DFT results

| Crystal | Space group | Case | observed | Method | Remark | Result |
|---|---|---|---|---|---|---|
| Y2RuSi | P4/mmm, No. 123 | using the Y2RuAl cell parameters | - | DFT-r2SCAN | - | N(E) within ~0.2 eV of E_F 0.457 states/eV per atom; Fermi-surface average of v_F 5.750 10⁵ m/s; polarization-averaged intraband plasma energy 4.807 eV; free-carrier plasma energy in the ab plane 4.457 eV; ω_p ∥ c 5.441 eV; direction-averaged ρλ 14.33 10⁻¹⁶ Ω m² |
| Co3PdN | Pm-3m, No. 221 | - | - | DFT-HSE06 | - | softest optical mode frequency at q = 0 (negative if unstable) 153.3 1/cm |
| SrPb5Se6 | C2/m, No. 12 | - | - | DFT-PBEsol | - | CBM effective mass 0.17 m₀ |
| SrClBr | R-3m, No. 166 | -0.5% biaxial strain parallel to (11-20) | - | DFT-r2SCAN | - | softest optical mode frequency at q = 0 (negative if unstable) 60.57 1/cm; average high-frequency dielectric constant 2.938; direction-averaged n(0) 1.714 |
| Hf2GaAl | Fm-3m | - | - | MACE-MPA-0 (machine-learned potential) | doubtful: the cell is unstable against strain in DFT | elastic stiffness c11 113.7 GPa; elastic stiffness c12 143.0 GPa; elastic stiffness c44 33.17 GPa |
| Pb2Cd2SSe3 | Pm, No. 6 | under +3.6% shear between [001] and [010] | - | DFT-HSE06 | - | mean nearest-neighbour distance 2.827 angstrom; shortest Se nearest-neighbour distance 2.790 angstrom; longest Se–neighbour distance in the first coordination sphere 3.091 angstrom |
| HfSnS4 | P-3m1, No. 164 | - | - | PBEsol on HSE06 bands + spin-orbit coupling | doubtful | out-of-plane (c-axis) hole mobility at 300 K 22.27 cm²/Vs; μ_h (300 K, perpendicular to the strained plane) 22.27 cm²/Vs |
| TiRh2In | P4/mmm, No. 123 | - | - | LDA (VWN)+SOC | - | N(E) within ~0.2 eV of E_F 0.769 states/eV per atom; Fermi-surface average of v_F 2.697 10⁵ m/s |
| Sc4Au3In | R-3m | +2% biaxial strain in the (10-10) plane, other dimensions held | - | DFT-r2SCAN | - | mean nearest-neighbour distance 2.910 angstrom; shortest Sc nearest-neighbour distance 2.872 angstrom; longest Sc–neighbour distance in the first coordination sphere 3.682 angstrom |
| Al3P2As | P-4m2 | - | - | PET-OMat-S (machine-learned potential) | - | ΔH_f -0.57 eV atom⁻¹ |
| Ti4Si3C | Pm-3m | - | - | PET-MAD-S 1.6 (machine-learned potential) | - | B_0 146 GPa |
| AgAlSiSe4 | I-4, No. 82 | [001] axis strained uniaxially by -2% | - | DFT-r2SCAN | - | softest optical mode frequency at q = 0 (negative if unstable) 49.70 1/cm; average high-frequency dielectric constant 6.225; direction-averaged n(0) 2.495; refractive index difference n_e − n_o -0.066 |
| TiVNb6 | P4/mmm, No. 123 | - | - | PET-MAD-S 1.6 (machine-learned potential) | - | softest optical mode frequency at q = 0 (negative if unstable) 101.7 1/cm |
| Zr2AgAl | P4/mmm, No. 123 | [110] axis strained uniaxially by +0.5% | - | DFT-HSE06 | - | computed bandgap energy 0.00 eV |
| CoNi3Cu2 | P3m1 | - | - | DFT (LDA) | doubtful: it includes the strain energy of another functional's geometry | ΔH_f 0.02 eV atom⁻¹ |
| Ga5PSb4 | R3m, No. 160 | using the In5PSb4 cell parameters | - | optB86b-vdW | - | N(E) within ~0.2 eV of E_F 0.092 states/eV per atom |
| Mo2RhAg | Pmmm, No. 47 | using the Mo2RhNi cell parameters | - | DFT-r2SCAN | without LO-TO splitting | ω_max(Γ) 276 1/cm |
| Ga3AlAs2Sb2 | Pmm2, No. 25 | +1.6% biaxial strain parallel to (100) | - | DFT-HSE06 | - | computed smallest direct gap 0.560 eV; E(ε) − E(0) 5.519 meV/atom; direction-averaged in-plane stress σ_ip (positive for tension) 2.092 GPa |
| ZrAu | P4/nmm, No. 129 | - | - | DFT-HSE06 | - | ΔH_f -0.58 eV atom⁻¹ |
| Ca2MgAl3 | R-3m, No. 166 | - | - | DFT-r2SCAN | - | N(E) within ~0.2 eV of E_F 0.507 states/eV per atom; polarization-averaged intraband plasma energy 5.798 eV; free-carrier plasma energy in the ab plane 6.251 eV; ω_p ∥ c 4.765 eV; direction-averaged ρλ 11.75 10⁻¹⁶ Ω m²; ρλ perpendicular to the c-axis 10.52 10⁻¹⁶ Ω m² |
| MoP | Cmcm, No. 63 | - | MoP (P-6m2): volume = 14.35 Å³/atom (diffraction) | DFT-PBEsol | - | V/N 13.7 A^3/atom |
| C40 TaSi2 | P6422 | - | resistivity = 38 μΩ cm (CrSi2 type) | DFT-PBEsol | - | electrical resistivity at 300 K 31.8 μΩ cm |
| Fe4AlGaB4 | C2/m, No. 12 | - | - | DFT-HSE06 | - | computed bandgap energy 0.00 eV |
| Zr3TiN2 | Amm2 | - | - | PET-MAD-S 1.6 (machine-learned potential) | - | V/N 15.2 A^3/atom |